DFT results

We ran GGA-PBEsol on orthorhombic TaMoN₂ [Imm2, orthorhombic] (ε_[010] = -2.4%, uniaxial) and found that its unit-cell parameter a is 2.918 Å, its lattice parameter b is 11.19 Å, its c-axis length is 4.951 Å, its D_calc is 12.53 g/cc, its mean NN distance is 2.167 Å and its minimum distance from Ta to its nearest neighbors is 2.161 Å.
Measurements on unstrained RuO2 (rutile, P42/mnm) find a = 4.492, c = 3.106 Å (295 K). Measurements on unstrained RuO2 (tetragonal, P42/mnm) find a density of 7.05 g/cm³ (298 K). We ran GGA-PBEsol on tetragonal RuO₂ [P4₂/mnm, tetragonal] (under biaxial strain of -1.2% in the (001) plane) and found that its unit-cell parameter a is 4.415 Å, its c-axis length is 3.121 Å, its D_calc is 7.264 g/cc, its mean NN distance is 1.919 Å, its minimum distance from Ru to its nearest neighbors is 1.919 Å and its longest Ru–X distance (X = first-shell neighbor) is 1.970 Å.
We ran GGA-PBE on orthorhombic Ca₂NiGe₃ [Pnnm, orthorhombic] and found that its unit-cell parameter a is 10.87 Å, its lattice parameter b is 11.02 Å and its c-axis length is 4.133 Å.
Measurements on NaNiO2 (C2/m) find a = 5.319, b = 2.845, c = 5.583 Å (Rietveld refinement of powder X-ray and neutron diffraction, on the paper's own axes). Measurements on unstrained NaNiO2 (monoclinic low-temperature form, C2/m) find a density of 4.72 g/cm³. When monoclinic NaNiO₂ (under biaxial strain of -1.2% in the (001) plane) is calculated with r2SCAN meta-GGA, the unit-cell parameter a is 5.261 Å, the lattice parameter b is 2.794 Å, the c-axis length is 5.561 Å, the D_calc is 4.924 g/cc, the mean NN distance is 1.993 Å and the minimum distance from O to its nearest neighbors is 1.892 Å.
We ran GGA-PBE on tetragonal Hf₃Co₅B₂ [P4/mbm, tetragonal] and found that its unit-cell parameter a is 8.762 Å and its c-axis length is 3.172 Å.
When a two-dimensional (2D) nanosheet of Nb₂MoReSeS₇ is calculated with GGA-PBEsol, the unit-cell parameter a is 3.231 Å, the lattice parameter b is 11.14 Å, the mean NN distance is 2.411 Å, the thickness d from the bottommost to the topmost atom is 3.328 Å, the minimum distance from Re to its nearest neighbors is 2.353 Å and the longest Re–X distance (X = first-shell neighbor) is 2.482 Å.
When trigonal Al₂InGa₃Sb₆ [P31m, trigonal] (under biaxial strain of +1.2% in the (0001) plane) is calculated with GGA-PBEsol, the unit-cell parameter a is 7.656 Å, the c-axis length is 7.170 Å, the D_calc is 5.058 g/cc, the mean NN distance is 2.683 Å, the minimum distance from Sb to its nearest neighbors is 2.663 Å and the longest Sb–X distance (X = first-shell neighbor) is 2.819 Å.
We ran GGA-PBEsol on BAlN2 [P-4m2] (-1.5% biaxial strain in the (001) plane) and found that its unit-cell parameter a is 2.755 Å, its c-axis length is 4.176 Å, its D_calc is 3.449 g/cc, its mean NN distance is 1.681 Å, its minimum distance from B to its nearest neighbors is 1.627 Å and its longest B–X distance (X = first-shell neighbor) is 1.627 Å.
We ran r2SCAN meta-GGA on orthorhombic BeGeCTe [I2₁2₁2₁, orthorhombic] (ε_[100] = -1.6%, uniaxial) and found that its unit-cell parameter a is 4.876 Å, its lattice parameter b is 5.049 Å, its c-axis length is 10.90 Å, its D_calc is 5.476 g/cc, its mean NN distance is 2.087 Å and its minimum distance from Te to its nearest neighbors is 2.541 Å.
We ran GGA-PBEsol on monoclinic ZrTi₃Si₄ [Pm, monoclinic] (ε_[100] = -3.6%, uniaxial) and found that its unit-cell parameter a is 4.874 Å, its lattice parameter b is 3.681 Å, its c-axis length is 6.678 Å, its D_calc is 4.812 g/cc, its mean NN distance is 2.472 Å and its minimum distance from Ti to its nearest neighbors is 2.513 Å.
We ran GGA-PBEsol on orthorhombic GeSiCSn [Pmm2, orthorhombic] and found that its unit-cell parameter a is 3.236 Å, its lattice parameter b is 3.967 Å, its c-axis length is 5.550 Å, its D_calc is 5.394 g/cc, its mean NN distance is 2.112 Å and its minimum distance from C to its nearest neighbors is 1.901 Å.
We ran r2SCAN meta-GGA on Rb5Sr2Bi3 [I4/mmm] and found that its unit-cell parameter a is 5.925 Å, its c-axis length is 27.15 Å, its D_calc is 4.284 g/cc and its mean NN distance is 3.700 Å.
We ran GGA-PBE on Hf9Co2As4 [P4/mbm] and found that its unit-cell parameter a is 12.31 Å and its c-axis length is 3.627 Å.
We ran GGA-PBE on a two-dimensional (2D) nanosheet of CuAlPBr and found that its unit-cell parameter a is 3.925 Å, its mean NN distance is 2.360 Å, its thickness d from the bottommost to the topmost atom is 3.696 Å, its minimum distance from Al to its nearest neighbors is 2.221 Å and its longest Al–X distance (X = first-shell neighbor) is 2.221 Å.
Experiment gives MnPtGa (P63/mmc) a = 4.328, c = 5.576 Å (diffraction). When hexagonal MnPtGa [P6₃/mmc, hexagonal] is calculated with DFT-LDA, the unit-cell parameter a is 4.260 Å, the c-axis length is 5.252 Å, the D_calc is 12.87 g/cc, the mean NN distance is 2.515 Å, the minimum distance from Mn to its nearest neighbors is 2.626 Å and the longest Mn–X distance (X = first-shell neighbor) is 2.788 Å.
When SrSnO3 (perovskite, Pnma) is measured, the density is 6.434 g/cm³ (from unit-cell volume). We ran GGA-PBEsol on orthorhombic SrSnO₃ [Imma, orthorhombic] and found that its unit-cell parameter a is 5.718 Å, its lattice parameter b is 8.055 Å, its c-axis length is 5.773 Å, its D_calc is 6.353 g/cc, its mean NN distance is 2.147 Å and its minimum distance from Sr to its nearest neighbors is 2.480 Å.